DFT results

When Cr3Si-type NiV3 (-1% axial strain in the [111] direction) is calculated with r2SCAN meta-GGA, the cell volume per atom is 12.5 Å³ per atom.
When Ir2Ca5BaO12 (space group P1, #1) is calculated with DFT (PBEsol), the cell volume per atom is 14.4 Å³ per atom.
We ran HISS on MoTiTa2Si4 (space group Pmm2, #25) (+1% axial strain in the [010] direction) and found that its cell volume per atom is 15.0 Å³ per atom.
Experiment gives SmSI (R-3m) a volume of 32.46 Å³/atom (diffraction). When SmSI (space group R-3m) is calculated with rev-vdW-DF2, the cell volume per atom is 32.4 Å³ per atom.
When Ir (Fm-3m) is measured, the volume is 14.15 Å³/atom (diffraction). We ran MEAM (force field) on iridium (Ir) and found that its cell volume per atom is 14.2 Å³ per atom.
We ran DFT (PBEsol) on Nb4GaC3 (space group P63/mmc) and found that its cell volume per atom is 12.6 Å³ per atom.
When Sn9C7 (space group P3m1, #156) is calculated with rev-vdW-DF2, the cell volume per atom is 18.1 Å³ per atom.
We ran DFT (PBEsol) on Al8P5As3 (space group Amm2, #38) (Amm2 configuration, 54% heteroatomic pairs) and found that its cell volume per atom is 21.4 Å³ per atom.
When CdPt2Sc (space group P4/mmm, #123) (under 20 GPa pressure) is calculated with PET-OMAD-S (machine-learned potential), the cell volume per atom is 15.3 Å³ per atom.
We ran EAM (force field) on CuPt2Mo (space group I4/mmm, #139) and found that its cell volume per atom is 14.3 Å³ per atom.
We ran DFT (PBEsol) on AlTi2SmN (space group P4/mmm, #123) (under 1.5 GPa pressure) and found that its cell volume per atom is 16.2 Å³ per atom.
When Al4Ir2Fe (space group I4/mmm, #139) is calculated with DFT (PBEsol), the cell volume per atom is 14.3 Å³ per atom.
Measurements on unstrained ZrSe3 (P21/m) find a volume of 23.89 Å³/atom (diffraction). When zirconium triselenide (ZrSe3) (space group P2_1/m, #11) (+0.8% axial strain in the [001] direction) is calculated with r2SCAN+D3(BJ), the cell volume per atom is 24.1 Å³ per atom.
We ran HSE06 hybrid DFT on CuAu7 (space group Cmmm, #65) (remark: doubtful: it relaxed to a cell whose proportions differ from the given one's by over 8%) and found that its cell volume per atom is 16.9 Å³ per atom.
When NbTaY2Si2 (space group P-4m2, #115) is calculated with SCAN, the cell volume per atom is 20.6 Å³ per atom.
When Zn2Ru4VNb (space group P4/mmm, #123) (+1% axial strain in the [110] direction) is calculated with r2SCAN meta-GGA, the cell volume per atom is 14.0 Å³ per atom.
Experiment gives C3H6O (P21/c) at ambient pressure a volume of 8.91 Å³/atom (100 K, diffraction). When C3H6O (space group P21/c) (at 1.5 GPa) is calculated with r2SCAN+rVV10, the cell volume per atom is 7.3 Å³ per atom.
As measured, C8H24Al2N2 (P21/c) has a volume of 9.71 Å³/atom (293 K, diffraction). When C8H24Al2N2 (space group P2_1/c, #14) is calculated with PET-OMat-S+D3(BJ) (machine-learned potential), the cell volume per atom is 8.9 Å³ per atom.
We ran r2SCAN meta-GGA on PtMnGe (space group P6_3/mmc, #194) and found that its cell volume per atom is 15.6 Å³ per atom.
When In3Y6O2 (space group I4/mmm, #139) (+1.6% biaxial strain parallel to (001)) is calculated with HSE06 hybrid DFT, the cell volume per atom is 25.0 Å³ per atom.
When InAgSb (space group R3m, #160) is calculated with PET-OMAD-S (machine-learned potential), the cell volume per atom is 23.0 Å³ per atom.
When Pt3Mn (Pm-3m) is measured, the volume is 14.80 Å³/atom (diffraction). We ran BEEF-vdW on Cu3Au-type Pt3Mn (FM configuration) and found that its cell volume per atom is 15.5 Å³ per atom.
When Cd3SbI3 (space group Pm) is calculated with PET-OMat-S (machine-learned potential), the cell volume per atom is 43.8 Å³ per atom.
We ran DFT (PBEsol) on In6Pd2Ni2Ca (space group Amm2, #38) and found that its cell volume per atom is 19.3 Å³ per atom.